Within MEAM (force field), MoPt2-type Ni2V ((001)-plane biaxial strain: -2.4%) (remark: doubtful: it relaxed to a cell whose proportions differ from the given one's by over 8%) is found to have an atomic volume of 11.8 Å3/atom. When unstrained Ni2V (Immm) is measured, the volume is 11.57 Å³/atom (diffraction). Within HISS+SOC, BeGaAlTe4 (I-4) (+0.8% biaxial strain in the (001) plane) is found to have a calculated direct gap Eg,dir of 2.366 eV, an E_strain of 0.793 meV atom⁻¹ and an average in-plane stress (σxx + σyy)/2 (tensile > 0) of 0.549 GPa. Within PET-OMAD-S (machine-learned potential), Cu2ZnGeTe3S (Cm) (+2.4% uniaxial strain along [010]) is found to have an E_strain of 3.011 meV atom⁻¹ and a uniaxial stress (tension positive) of 1.612 GPa. Within MACE-MPA-0 (machine-learned potential), ZnP2 (P63/mmc) (remark: without LO-TO splitting) is found to have a highest optical phonon frequency at Γ of 329 cm^-1. Within PET-OMat-S (machine-learned potential), Pb2Ge2STe3 (R3m) ((0001)-plane biaxial strain: +2.4%) is found to have an atomic volume of 30.6 Å3/atom. B2 FeCo ((111)-plane biaxial strain: -3%) was studied in HSE06, where its lowest q = 0 optical phonon frequency ν_opt (minus sign if imaginary) equals 268.6 cm^-1. Within HSE06, Al3CuTi (I4mm) (remark: without LO-TO splitting) is found to have a highest optical phonon frequency at Γ of 320 cm^-1. Within HSE06, TaYN2O (Fmm2) (in the LaTaN2O lattice) is found to have a calculated direct gap Eg,dir of 2.933 eV. As measured, unstrained TaYN2O (alloy, Pnma) has a band gap of 2.1 eV (diffuse reflectance). KZn4Sb3 (P4/mmm) was studied in PBEsol, where its formation enthalpy equals -0.11 eV/atom. YCrF6 (R-3) (-3% biaxial strain in the (0001) plane) was studied in PBE0 (remark: without LO-TO splitting), where its highest optical phonon frequency at Γ equals 642 cm^-1. SiSSe (C2/m) ((001)-plane biaxial strain: -4.5%) was studied in SevenNet-0+D3(BJ) (machine-learned potential), where its atomic volume equals 23.5 Å3/atom. Ti2W2N3 (I4/mmm) was studied in PET-OMat-S (machine-learned potential) (remark: without LO-TO splitting), where its highest optical phonon frequency at Γ equals 714 cm^-1. Within LDA, HgSr2O2Br2 (C2/m) is found to have a formation enthalpy of -2.26 eV/atom. Al4GaSb3As2 (R3m) was studied in LAK (remark: doubtful: it includes the strain energy of another functional's geometry), where its formation enthalpy equals -0.31 eV/atom. Within PET-OMat-S (machine-learned potential), Sr2GeSe3 (P-3m1) is found to have a formation enthalpy of -1.39 eV/atom. InCaAsO (P63mc) was studied in PBEsol, where its Debye temperature derived from elastic moduli equals 299.3 K.